First-principles data

Crystal  Space group  Case  Theory  Mean atomic volume [A^3/atom]  experiment
Ge3Hf3N8  Pm  -  optB88-vdW  15.0  -
AlAg$_3$Na  P6/mmm, #191  -  PET-MAD-S 1.6 (machine-learned potential)  19.3  -
copper gallium diselenide (CuGaSe$_2$)  Pmn2$_1$, #31  (100) biaxial strain, ε = +1%  PET-MAD-S 1.6 (machine-learned potential)  22.3  unstrained CuGaSe2 (I-42d): volume = 21.76 Å³/atom (293 K, diffraction)
PdSeS  Pca2$_1$, #29  -  rVV10  21.3  -